Calculated properties

TiWMo2Se6Te2 [Cm]
functional: optB88-vdW
remark: doubtful: it includes the strain energy of another functional's geometry
ΔH_f: -0.5 eV atom⁻¹

ordered Cd0.5Zn0.5O [R-3m, #166]
functional: LDA
remark: doubtful: it includes the strain energy of another functional's geometry
ΔH_f: -1.3 eV atom⁻¹

Mn-Fe-Co compound Mn2FeCo [Pmmm, #47]
functional: r2SCAN
remark: doubtful: it includes the strain energy of another functional's geometry
ΔH_f: 0.2 eV atom⁻¹

ordered In0.5Al0.5Sb [P3m1, #156]
functional: PBEsol
ΔH_f: -0.1 eV atom⁻¹

Cd6S3Se2Te [P4/mmm, #123]
functional: PBE
ΔH_f: -0.4 eV atom⁻¹

Ta-Ni-Al compound TaNiAl2 [I4/mmm, #139]
functional: PET-OMat-S (machine-learned potential)
ΔH_f: -0.1 eV atom⁻¹

SeTeW [Pm, #6]
functional: PET-MAD-S 1.6 (machine-learned potential)
remark: doubtful: it includes the strain energy of another functional's geometry
ΔH_f: -0.3 eV atom⁻¹

SnGeSb4Te8 [P2/m]
functional: r2SCAN
ΔH_f: 0.0 eV atom⁻¹

CHf5N5Zr [Cm, #8]
functional: PBE
remark: doubtful: it includes the strain energy of another functional's geometry
ΔH_f: -1.7 eV atom⁻¹

cupric oxide [P4_2/mmc, #131]
functional: PBEsol
ΔH_f: -0.6 eV atom⁻¹
experiment: CuO (C2/c): formation enthalpy = -156.06 kJ/mol (298 K)

Pt3Fe [C2/m]
functional: PBEsol
remark: not the ground state
ΔH_f: -0.1 eV atom⁻¹
experiment: Pt3Fe (Pm-3m): formation enthalpy = -82.6 kJ/mol (give or take 0.024)

TlSbPF [R3m]
functional: LDA
remark: doubtful: it includes the strain energy of another functional's geometry
ΔH_f: -0.7 eV atom⁻¹

niobium tin sulfide NbSn3S8 [P-6m2, #187]
functional: PBE+D3(BJ)
ΔH_f: -0.4 eV atom⁻¹

tin dioxide [P6_3/mmc, #194]
functional: r²SCAN+D3(BJ)
remark: doubtful: it includes the strain energy of another functional's geometry
ΔH_f: -1.4 eV atom⁻¹
experiment: SnO2 (rutile, P42/mnm): formation enthalpy = -138.8 kcal/mol

Ge2Sc2Te5 [P-3m1, #164]
functional: LAK
remark: doubtful: it includes the strain energy of another functional's geometry
ΔH_f: -0.6 eV atom⁻¹

In2AlAs3 [C222]
functional: PET-OMAD-S+D3(BJ) (machine-learned potential)
ΔH_f: -0.2 eV atom⁻¹